DFT results

* Cs3TaS4 (space group I-43m): DFT (r2SCAN) E_f -1.48 eV atom⁻¹
* gallium oxychloride (space group Pca2₁, No. 29): HSE06+D3 calculated smallest direct band-gap energy E_g,dir 4.37 eV, calculated density 3.42 g/cm^3, E_hull (compound itself excluded from the hull) -2 meV atom⁻¹
* Hf₃TeSe₅ (space group Cm, No. 8): r2SCAN+rVV10 atomic volume 27.1 Å³ per atom
* SrCl3 (space group R-3m): DFT (PBE) E_f -1.56 eV atom⁻¹
* Ni3Fe2TeO9 (space group P63cm): DFT (r2SCAN) E_f -1.30 eV atom⁻¹
* zirconium germanate (space group I4₁/a, No. 88): DFT (r2SCAN) calculated density 6.02 g/cm^3, E_hull (compound itself excluded from the hull) -15 meV atom⁻¹, E_coh per atom 6.29 eV atom⁻¹
* Ba₄Fe₃TiO₁₂ (space group Im-3, No. 204): DFT (r2SCAN) net spin moment 0.60 Bohr magnetons per atom
* Li₇BiO₆ (space group R3, No. 146): hybrid DFT (HSE06) calculated smallest direct band-gap energy E_g,dir 3.88 eV
* Y₂Th₆C (space group I4/mmm, No. 139): r2SCAN+rVV10 calculated density 9.87 g/cm^3, E_hull (compound itself excluded from the hull) 127 meV atom⁻¹, E_coh per atom 6.07 eV atom⁻¹, D(E_F) 1.41 per eV per atom
* cadmium metaarsenate (space group P-31m, No. 162): r2SCAN+rVV10 net spin moment 0.00 Bohr magnetons per atom
* tetragonal cesium bifluoride: DFT (PBE) E_f -2.27 eV atom⁻¹ [experiment: formation enthalpy = -923.9 kJ/mol, or -2.394 eV/atom (298.15 K, evaluated thermochemical table)]
* Ca₃Ti₄F₂₂ (space group P1, No. 1): a learned potential, on a structure that the potential relaxed and DFT didn't volume after relaxation with a machine-learning interatomic potential instead of DFT 14.94 Å³ per atom, MLIP formation energy (MLIP-relaxed structure, no DFT relaxation) -3.703 eV atom⁻¹, ML-potential decomposition energy (negative if stable, structure relaxed by the potential and not by DFT) 52 meV atom⁻¹
* K₂MgGeS₄ (space group I-42m, No. 121): r2SCAN+rVV10 calculated density 2.70 g/cm^3, E_hull (compound itself excluded from the hull) 12 meV atom⁻¹, E_coh per atom 3.75 eV atom⁻¹
* Ti₄Fe₅Co₇ (space group P-43m, No. 215): DFT (r2SCAN) calculated density 7.43 g/cm^3, E_hull (compound itself excluded from the hull) 10 meV atom⁻¹, E_coh per atom 4.99 eV atom⁻¹, D(E_F) 0.40 per eV per atom
* Lu₂NpSc₂Pt₅ (space group Cmcm, No. 63): DFT (r2SCAN) E_f -1.25 eV atom⁻¹
* TlTaSe₃ (space group Cmc2₁, No. 36): HSEsol E_f -0.69 eV atom⁻¹